First-principles data

crystal, space group, case, theory, remark, result, observed
BaCoAsO6, P312, -, r2SCAN+rVV10, -, magnetization M 0.22 Bohr magnetons per atom, -
C1 V2, "P3̄m1, no. 164", +2% strain applied along the [0001] axis, GFN1-xTB (tight binding), -, mean atomic volume 10.9 Å³ per atom, unstrained C1 V2 (Pbcn): volume 10.99 Å³/atom (diffraction)
Ca1 Mg5 Se6, "C2/m, no. 12", 8 GPa, v2-sregTM, -, theoretical Eg^dir 3.158 eV, -
LaPdBi, F-43m, -, r²SCAN, without LO-TO splitting, top zone-centre optical mode 125 cm^-1, -
Y4Si3Ge, Cm, -, GAM, -, mean atomic volume 20.9 Å³ per atom, -
Cd1 Ge1 O5 Sn1, "C2/c, no. 15", -, HISS, -, frequency of the lowest Γ-point optical mode (negative values denote imaginary frequencies) -30.65 cm^-1, -
HfNbNiSi3, Amm2, -, MACE-MPA-0 (machine-learned potential), -, formation energy -0.47 eV atom⁻¹, -
F6 Sr1 Ti1, "Fm3̄m, no. 225", -, r²SCAN, -, mean atomic volume 19.7 Å³ per atom, -
Au1 Ga2 Mg4 Pt3, "C2, no. 5", ε_biax = +3% in the (001) plane, GGA-PBEsol, -, frequency of the lowest Γ-point optical mode (negative values denote imaginary frequencies) 50.50 cm^-1, -
B1 Ni1 Rh2 Sc1, "P4/mmm, no. 123", -, r2SCAN+rVV10, -, mean atomic volume 12.9 Å³ per atom, -
Ge1 In1 Te2, "R3̄m, no. 166", ε_biax = +3% in the (0001) plane, LDA, -, density of states within about 0.2 eV of the Fermi energy 0.433 states/eV per atom; avg. Fermi velocity vF 7.563 10⁵ m/s, -
InAlGa2As4, Amm2, -, GGA-PBEsol, -, formation energy -0.29 eV atom⁻¹, -
Al7 As2 P2 Sb3, "I4̄m2, no. 119", -, AM05, -, directionally averaged hole effective mass (harmonic mean) 0.234 m₀, -
Co2 Mn1 Sn1, "Fm3̄m, no. 225", ε_biax = -3% in the (001) plane, PET-OMat-S (machine-learned potential), -, mean atomic volume 13.1 Å³ per atom, unstrained Co2 Mn1 Sn1 (Fm-3m): volume 13.57 Å³/atom (diffraction)
CsCl-type RhIn, "Pm3̄m, no. 221", -, LDA, -, mean atomic volume 15.9 Å³ per atom, volume 16.32 Å³/atom (diffraction)
ordered MnFeHf₀.₅Zr₀.₅Si₂, "C222, no. 21", +1.8% [010]/[001] shear strain, GGA-PBEsol, -, magnetization M 0.59 Bohr magnetons per atom, -